DFT results

[PBEsol+DMFT] monoclinic FeCoMn4 (P2_1/m): maximum long-time d-shell magnetic moment in the paramagnetic phase = 0.930 Bohr magnetons, maximum equal-time d-shell moment = 2.241 Bohr magnetons, quasiparticle mass enhancement = 1.965
[MS0] CaLaNiCu (Amm2), (010) surface, 5.9 Å film: work function = 3.24 eV
[r2SCAN meta-GGA] monoclinic Pd2AuAgSn4 (P2/m), neutral vacancy on the Pd sublattice (V_Pd) (next to 2 Ag and 6 Sn), 32-atom cell: DOS near E_F (about ±0.4 eV) = 0.372 states/eV per atom
[r2SCAN meta-GGA] orthorhombic TiV3(0 0 1) (Cmcm), 10.5 Å film: work function = 4.57 eV
[DD-r2SCANH] cubic Mg6ZrO8 (Fm-3m), substitutional P impurity at the O site (P_O) (5-fold site), 1 in 32 (remark: doubtful): calculated widest band gap in the vicinity of the Fermi level = 3.491 eV
[vdW-DF-cx] tetragonal BaRhIrSn2(1 0 0) (P4/nmm), 6.9 Å film: calculated band gap E_g = 0.00 eV
[vdW-DF3-opt2] Nb2W2STe7 (P3m1): DOS near E_F (about ±0.4 eV) = 0.504 states/eV per atom
[r2SCAN meta-GGA] tetragonal ScPt2Si2(1 0 0) (P4/nmm), 11.6 Å film: work function = 4.46 eV
[DFT-LDA] rhombohedral Sc4RhPt2Zn(10-10) (R-3m), 6.6 Å film: work function = 3.14 eV
[WC] rhombohedral MgCd2Zn4Te7 (R3m), neutral Mg antisite on the Zn site (Mg_Zn) (site 4 of 4), 42-atom cell, from the pure elements (remark: doubtful: it includes the strain energy of another functional's geometry): ΔE_f = -0.97 eV
[HSE06 hybrid DFT] monoclinic Al2S3 (Cm): a = 6.514 Å, lattice constant b = 11.15 Å, c = 3.664 Å, mass density = 2.266 g/cm^3, ⟨d_NN⟩ = 2.221 Å, mean S–neighbor distance (2 nearest neighbors) = 2.253 Å; vs experimental value: Al2S3 (wurtzite, P63mc): density 2.55 g/cm³
[DFT (PBEsol)] cubic Cs2TlRuF6(1 1 0) (Fm-3m), 9.8 Å film: work function = 3.69 eV
[MS-B86bl] Cs2Se, (010) film, about 10 Å thick, with K for the outermost Cs: electron affinity = 0.95 eV
[WC] tetragonal TiNbRh6In4 (I4/mmm) (remark: doubtful: it includes the strain energy of another functional's geometry): mixing energy relative to TiRh3In2 and NbRh3In2 in the P4/mmm structure = 23.18 meV atom⁻¹
[r2SCAN meta-GGA] tetragonal ScRuGa5 (P4/mmm), substitutional Hf impurity at the Sc site (Hf_Sc), 1 in 4: a = 4.201 Å, c = 6.668 Å, mean dopant-site bond length (CN = 14) = 2.974 Å, per-atom volume change ΔV/V_0 = -0.288 %
[mBEEF] monoclinic ZrTi3Mo4Ge4 (Pm) (remark: doubtful: it includes the strain energy of another functional's geometry): formation energy per atom = -0.54 eV/atom
[r2SCAN+SOC] DyNiIn2 (Cmcm): DOS near E_F (about ±0.2 eV) = 0.993 states/eV per atom, maximum atom-resolved spin moment = 4.653 Bohr magnetons, maximum absolute local orbital moment = 0.845 Bohr magnetons
[MACE-MPA-0 (machine-learned potential)] tetragonal Ba4AsP (P4/mmm): C44 = 4.81 GPa, Hill-averaged Poisson ratio = 0.360, polycrystalline longitudinal elastic wave velocity v_l = 2.922 km s⁻¹, transverse acoustic velocity v_T in polycrystalline form = 1.368 km s⁻¹, θ_D from the mean sound velocity = 134.8 K
[HISS] rhombohedral Ag3AsO4 (R3c), substitutional Au impurity at the Ag site (Au_Ag), 1 in 12: calculated widest band gap in the vicinity of the Fermi level = 2.214 eV, calculated E_gap (HOMO-LUMO) = 2.214 eV; vs experimental value: undoped Ag3AsO4 (P-43n): band gap 1.55 eV (powder, diffuse reflectance)
[HSE06 hybrid DFT] Au2CuSn (R3m), Li substituting for Au (10-fold site), 1 in 16: energy of substitution = -0.61 eV
[DFT-LDA] orthorhombic ZrNiGe(0 0 1) (Pnma), 10.9 Å film (remark: doubtful: it includes the strain energy of another functional's geometry): specific surface energy = 2.67 J m⁻²
[HSE12s] triclinic Sr3LaTa2Fe2O12 (P1): maximum atom-resolved spin moment = 4.303 Bohr magnetons
[r2SCAN meta-GGA] tetragonal RhNi4Cu4 (I4/mmm): formation energy per atom = 0.07 eV/atom
[DFT (PBEsol)] CoAgAl2 (I-4m2), (100) surface, 5.5 Å film: specific surface energy = 1.76 J m⁻²